{"compound": "Sb2S2Se", "space_group": "R-3m", "system": "-2.25% (0001) biaxial strain", "method": "PET-MAD-S 1.6+D3(BJ) (machine-learned potential)", "energy relative to the unstrained cell [meV/atom]": 6.160, "mean in-plane stress, positive in tension [GPa]": -1.794}
{"compound": "Hf3Se4Te2", "space_group": "P-3m1", "method": "rev-vdW-DF2", "formation energy [eV per atom]": -1.16}
{"compound": "H6S2IBr", "space_group": "R3m", "method": "PBEsol+D3(BJ)", "remark": "doubtful: it relaxed to a cell whose proportions differ from the given one's by over 8%", "hole mass (harmonic mean over directions) [m_e]": 0.741, "highest zone-centre vibration of the computed cell [cm⁻¹]": 2121}
{"compound": "MgCd2Be2Te5", "space_group": "I-4m2", "method": "HISS", "calculated smallest direct gap [eV]": 2.779, "hole mass (harmonic mean over directions) [m_e]": 0.344}
{"compound": "B2 RuAl", "space_group": "Pm-3m", "method": "r²SCAN+SOC", "volume [Å³ per atom]": 13.3, "measured": "volume 13.39 Å³/atom (diffraction)"}
{"compound": "LaSn", "space_group": "P2_1/m", "method": "HSE06", "calculated band gap [eV]": 0.00}
{"compound": "HgInPTe", "space_group": "R3m", "system": "+1.5% biaxial strain in the (10-10) plane", "method": "PBEsol", "density of states within about 0.2 eV of the Fermi level [states/eV per atom]": 0.040, "energy relative to the unstrained cell [meV/atom]": 3.653, "mean in-plane stress, positive in tension [GPa]": 1.313}
{"compound": "YZr2Au", "space_group": "P4mm", "method": "PBEsol", "phonon-limited resistivity at 300 K [μΩ cm]": 98.5}
{"compound": "ZnSnSeO6", "space_group": "P312", "system": "using the CdSnSeO6 cell parameters", "method": "PBEsol+D3", "calculated band gap [eV]": 0.00}
{"compound": "As2Se3", "space_group": "Pnma", "system": "using the As2S3 cell parameters", "method": "PET-OMat-S+D3(BJ) (machine-learned potential)", "lowest optical phonon at the zone centre (negative if imaginary) [cm⁻¹]": 17.02}
{"compound": "AgHg2BS4", "space_group": "I-4", "method": "r2SCAN", "formation energy [eV per atom]": -0.28}
{"compound": "Ba2AgAuO4", "space_group": "C2/m", "method": "PBEsol", "remark": "doubtful: the cell and its end members may not have kept one structure", "energy of mixing from BaAuO2 and BaAgO2 in the C2/m structure [meV/atom]": 46.80}